First-principles data

| crystal | symmetry | system | measured | functional | remark | result |
|---|---|---|---|---|---|---|
| Co₂Pd₂Ni | No. 107 | - | - | HSE | - | DOS within ~0.2 eV of E_F 0.353 states/eV per atom; spin polarisation near the Fermi level -31.49 %; maximum atom-resolved spin moment 2.246 μ_B |
| Sc₃Ni₂Ag | No. 123 | -1.2% biaxial strain in the (100) plane | - | OFR2 | - | DOS within ~0.2 eV of E_F 0.704 states/eV per atom |
| alpha-tin | - | - | C11 = 69 GPa (gray tin, 300 K), C12 = 29.3 GPa (inelastic neutron scattering), C44 = 36 GPa (gray tin (α), single crystal); Sn (I41/amd): shear modulus = 21 GPa, Young's modulus = 50 GPa | GGA-PBEsol | - | DOS within ~0.2 eV of E_F 0.064 states/eV per atom; G_Hill 22.01 GPa; VRH Young's modulus 56.32 GPa; C11 63.30 GPa; C12 32.14 GPa; C44 27.75 GPa |
| Pd₂SiGe₂ | No. 160 | - | - | r²SCAN | - | DOS within ~0.2 eV of E_F 0.310 states/eV per atom |
| Ti₂Ni₄CdGa | No. 123 | on the lattice of Ti2Ni4InGa | - | DFT-LDA | - | DOS within ~0.2 eV of E_F 1.081 states/eV per atom |
| CePtPO | No. 129 | at 8 GPa | - | r²SCAN | doubtful: the average over energy may be far from the value at the Fermi level itself, and can even change the other way | DOS within ~0.2 eV of E_F 1.046 states/eV per atom |
| AcAgTeO6 | P312 | - | - | rMS-RPBEl | - | DOS within ~0.2 eV of E_F 0.900 states/eV per atom |
| Ti2S3 | R-3 | +3% uniaxial strain along [11-20] | - | GFN1-xTB (tight binding) | - | DOS within ~0.2 eV of E_F 3.969 states/eV per atom; strain-induced change in total energy 4.279 meV atom⁻¹; uniaxial stress (+ tensile, − compressive) 2.667 GPa |
| Ni₃P₂ | No. 115 | - | - | GGA-PBEsol | - | DOS within ~0.2 eV of E_F 0.716 states/eV per atom |
| AlZr₄In₅ | No. 123 | - | - | GGA-PBEsol | - | DOS within ~0.2 eV of E_F 0.589 states/eV per atom |
| CoFe₇ | No. 225 | - | - | DFT-LDA | - | DOS within ~0.2 eV of E_F 2.216 states/eV per atom; spin polarisation near the Fermi level 19.84 %; maximum atom-resolved spin moment 1.819 μ_B |
| rock-salt CdTe | Fm-3m | +0.8% uniaxial strain along [001] | - | SCAN | - | DOS within ~0.2 eV of E_F 0.436 states/eV per atom; average electron speed at the Fermi level 5.312 10⁵ m/s |